First-principles data

When AgAl (Pm) (-1.5% biaxial strain parallel to (001)) is calculated with r²SCAN, the lattice constant a is 5.513 Å, the lattice constant b is 2.891 Å, the lattice constant c is 8.124 Å, the density is 6.920 g/cm³, the mean distance to the nearest neighbour is 2.728 Å and the shortest distance from Ag to its first shell of neighbours is 2.716 Å.
When rammelsbergite (NiAs2) (Pnnm) is calculated with r²SCAN, the lattice constant a is 4.749 Å, the lattice constant b is 5.769 Å, the lattice constant c is 3.557 Å, the density is 7.106 g/cm³, the mean distance to the nearest neighbour is 2.347 Å and the shortest distance from As to its first shell of neighbours is 2.347 Å. Experimentally, it has a = 4.758, b = 5.795, c = 3.544 Å (diffraction, on the paper's own axes) and a density of 7.091 g/cm³ (rammelsbergite, X-ray density).
When ordered Hf0.125Zr0.875N (I4/mmm) is calculated with PBE, the lattice constant a is 4.586 Å, the lattice constant c is 18.36 Å, the density is 7.990 g/cm³, the mean distance to the nearest neighbour is 2.286 Å, the shortest distance from Zr to its first shell of neighbours is 2.289 Å and the longest distance from Zr to its first shell of neighbours is 2.322 Å.
We ran PBE on Pt3Zn3AlSn (Amm2) (P = 3 GPa) and found that its lattice constant a is 4.197 Å, its lattice constant b is 7.264 Å, its lattice constant c is 8.207 Å, its density is 12.30 g/cm³, its mean distance to the nearest neighbour is 2.609 Å and its shortest distance from Pt to its first shell of neighbours is 2.537 Å.
When BiNb2SbS4 (P-3m1) (-0.5% biaxial strain in the (0001) plane) is calculated with PBE, the lattice constant a is 3.369 Å, the lattice constant c is 17.45 Å, the density is 6.242 g/cm³, the mean distance to the nearest neighbour is 2.567 Å, the shortest distance from Sb to its first shell of neighbours is 2.773 Å and the longest distance from Sb to its first shell of neighbours is 2.773 Å.
When TlSe-type TlInTe2 (I4/mcm) (-1% biaxial strain in the (110) plane) is calculated with LDA, the lattice constant a is 8.267 Å, the lattice constant c is 6.967 Å, the density is 8.014 g/cm³, the mean distance to the nearest neighbour is 2.966 Å, the shortest distance from Te to its first shell of neighbours is 2.798 Å and the longest distance from Te to its first shell of neighbours is 2.803 Å. Experimentally, unstrained TlInTe2 (I4/mcm) has a = 8.494 Å.
When HfNbO4 (Pmmn) (P = 8 GPa) is calculated with PBEsol, the lattice constant a is 3.502 Å, the lattice constant b is 3.510 Å, the lattice constant c is 9.929 Å, the density is 9.126 g/cm³, the mean distance to the nearest neighbour is 2.047 Å and the mean distance from the Nb site to its 8 nearest neighbours is 2.142 Å.
When Ta8C5 (R-3m) (+1.5% [0001] uniaxial strain) is calculated with PBE, the lattice constant a is 6.225 Å, the lattice constant c is 15.48 Å, the density is 14.46 g/cm³, the mean distance to the nearest neighbour is 2.194 Å, the shortest distance from C to its first shell of neighbours is 2.190 Å and the longest distance from C to its first shell of neighbours is 2.213 Å.
We ran PBEsol on ordered Sc0.5Al0.5N (C2/m) (+3% biaxial strain parallel to (001)) and found that its lattice constant a is 10.34 Å, its lattice constant b is 3.115 Å, its lattice constant c is 5.193 Å, its density is 4.043 g/cm³, its mean distance to the nearest neighbour is 2.080 Å and its shortest distance from Sc to its first shell of neighbours is 2.105 Å.
When Ga3PAs2 (Imm2) (-2.25% uniaxial strain along [001]) is calculated with PBE, the lattice constant a is 4.033 Å, the lattice constant b is 12.10 Å, the lattice constant c is 5.534 Å, the density is 4.797 g/cm³, the mean distance to the nearest neighbour is 2.414 Å and the shortest distance from As to its first shell of neighbours is 2.466 Å.
We ran PBE+U on AgCdMnF6 (C2/c) and found that its lattice constant a is 5.812 Å, its lattice constant b is 9.794 Å, its lattice constant c is 9.400 Å and its β of the conventional cell is 92.10 °.
We ran r²SCAN on ZnGeTi2O6 (R3) (-3% biaxial strain in the (0001) plane) and found that its lattice constant a is 4.986 Å, its lattice constant c is 15.35 Å, its density is 4.971 g/cm³, its mean distance to the nearest neighbour is 1.906 Å, its shortest distance from O to its first shell of neighbours is 1.850 Å and its longest distance from O to its first shell of neighbours is 2.011 Å.
When LuFe6Ge3Si3 (P-6m2) (+0.8% [0001] uniaxial strain) is calculated with PBEsol, the lattice constant a is 4.928 Å, the lattice constant c is 7.867 Å, the density is 8.151 g/cm³, the mean distance to the nearest neighbour is 2.439 Å, the shortest distance from Lu to its first shell of neighbours is 2.712 Å and the longest distance from Lu to its first shell of neighbours is 3.135 Å.
We ran PBE+U on CoNi5O8 (F-43m) and found that its lattice constant a is 8.264 Å.
We ran r²SCAN on CaBe2As2 (P-3m1) and found that its lattice constant a is 3.879 Å, its lattice constant c is 6.799 Å, its density is 3.898 g/cm³, its mean distance to the nearest neighbour is 2.452 Å, its shortest distance from Ca to its first shell of neighbours is 2.943 Å and its longest distance from Ca to its first shell of neighbours is 2.943 Å. As measured, it has a = 3.876 Å (Guinier powder X-ray diffraction).
We ran PBE on Hf3V2Ga3 (P6_3/mcm) and found that its lattice constant a is 7.781 Å and its lattice constant c is 5.254 Å.
When Sn4S6TeSe (Pm) is calculated with PBE+D3(BJ), the lattice constant a is 6.501 Å, the lattice constant b is 3.706 Å, the lattice constant c is 12.07 Å, the density is 4.989 g/cm³, the mean distance to the nearest neighbour is 2.626 Å and the β of the conventional cell is 91.07 °.
We ran PBEsol on InGaNAs (R3m) (-2% biaxial strain parallel to (11-20)) and found that its lattice constant a is 3.580 Å, its lattice constant c is 19.45 Å, its density is 6.159 g/cm³, its mean distance to the nearest neighbour is 2.198 Å, its shortest distance from N to its first shell of neighbours is 2.089 Å and its longest distance from N to its first shell of neighbours is 2.165 Å.
When Fe2CoNi3B6 (Amm2) (-2.25% biaxial strain parallel to (010)) is calculated with PBEsol, the lattice constant a is 2.930 Å, the lattice constant b is 8.791 Å, the lattice constant c is 7.099 Å, the density is 7.476 g/cm³, the mean distance to the nearest neighbour is 1.905 Å and the shortest distance from Co to its first shell of neighbours is 2.034 Å.
When an isolated sheet of ScTeCl (uniaxial strain of +2.4% in the sheet plane, transverse to the shortest primitive vector) is calculated with LDA, the lattice constant a is 4.271 Å, the lattice constant b is 6.074 Å, the mean distance to the nearest neighbour is 2.414 Å, the height between the outermost atoms is 5.605 Å, the shortest distance from Te to its first shell of neighbours is 2.775 Å and the longest distance from Te to its first shell of neighbours is 2.786 Å.
When ordered Ta0.5Nb2.5Mo3Al2 (C2) (+1.2% biaxial strain parallel to (001)) is calculated with r²SCAN, the lattice constant a is 7.231 Å, the lattice constant b is 7.248 Å, the lattice constant c is 10.07 Å, the density is 8.361 g/cm³, the mean distance to the nearest neighbour is 2.606 Å and the shortest distance from Ta to its first shell of neighbours is 2.536 Å.
We ran PBE on Sc2Ti5Ni21 (P-3m1) and found that its lattice constant a is 5.133 Å and its lattice constant c is 14.64 Å.
When ZnSnO2 (Pm) is calculated with PBE, the lattice constant a is 3.597 Å, the lattice constant b is 3.439 Å, the lattice constant c is 5.246 Å, the density is 5.714 g/cm³, the mean distance to the nearest neighbour is 2.036 Å and the β of the conventional cell is 104.5 °.
When D022 TaAl3 is calculated with PBEsol, the lattice constant a is 3.829 Å, the lattice constant c is 8.503 Å, the density is 6.978 g/cm³ and the mean distance to the nearest neighbour is 2.707 Å. Experimentally, it has a = 5.433 Å (D0_22, enlarged cell, a is sqrt2 times conventional) and a density of 7.02 g/cm³ (given as specific gravity).
We ran PBEsol on Mg5HgSTe2Se3 (Cm) (-1.2% biaxial strain parallel to (100)) and found that its lattice constant a is 16.02 Å, its lattice constant b is 4.263 Å, its lattice constant c is 10.10 Å, its density is 4.212 g/cm³, its mean distance to the nearest neighbour is 2.576 Å and its shortest distance from S to its first shell of neighbours is 2.493 Å.
We ran PBE+D3(BJ) on Ta2PdS6 (C2/m) and found that its lattice constant a is 11.59 Å, its lattice constant b is 3.245 Å, its lattice constant c is 9.839 Å, its density is 6.533 g/cm³, its mean distance to the nearest neighbour is 2.400 Å and its β of the conventional cell is 114.8 °. When it is measured, a = 11.787, b = 3.272, c = 9.971 Å (diffraction, on the paper's own axes).
We ran rev-vdW-DF2 on h-BN and found that its lattice constant a is 2.512 Å, its lattice constant c is 6.585 Å, its density is 2.291 g/cm³, its mean distance to the nearest neighbour is 1.450 Å, its shortest distance from N to its first shell of neighbours is 1.450 Å and its longest distance from N to its first shell of neighbours is 1.450 Å. In experiments on BN (P63/mmc), a = 2.504, c = 6.666 Å (hexagonal (h-BN)) and the density is 2.2 g/cm³ (hexagonal).
We ran PBE on Sc6InN7 (Immm) (-3% uniaxial strain along [010]) and found that its lattice constant a is 3.244 Å, its lattice constant b is 4.410 Å, its lattice constant c is 22.67 Å, its density is 4.942 g/cm³, its mean distance to the nearest neighbour is 2.206 Å and its shortest distance from In to its first shell of neighbours is 2.205 Å.
When an isolated sheet of NbWS4 is calculated with r²SCAN, the lattice constant a is 3.273 Å, the lattice constant b is 5.689 Å, the mean distance to the nearest neighbour is 2.422 Å, the height between the outermost atoms is 3.120 Å, the shortest distance from W to its first shell of neighbours is 2.411 Å and the longest distance from W to its first shell of neighbours is 2.425 Å.
We ran PBEsol on Ti4W3IrSi8 (Pm) (at 8 GPa) and found that its lattice constant a is 5.852 Å, its lattice constant b is 3.917 Å, its lattice constant c is 9.481 Å, its density is 8.863 g/cm³, its mean distance to the nearest neighbour is 2.458 Å and its shortest distance from Ir to its first shell of neighbours is 2.470 Å.
We ran PBEsol on Zr2TiTaSi8 (P2) and found that its lattice constant a is 4.880 Å, its lattice constant b is 8.729 Å, its lattice constant c is 4.883 Å, its density is 5.820 g/cm³, its mean distance to the nearest neighbour is 2.564 Å and its β of the conventional cell is 119.3 °.
We ran LDA on Ga2Te3 (Cc) and found that its lattice constant a is 12.30 Å, its lattice constant b is 7.087 Å, its lattice constant c is 7.830 Å, its density is 5.889 g/cm³, its mean distance to the nearest neighbour is 2.582 Å and its β of the conventional cell is 120.3 °. In the lab, Ga2Te3 (zinc blende, F-43m) shows a density of 5.57 g/cm³.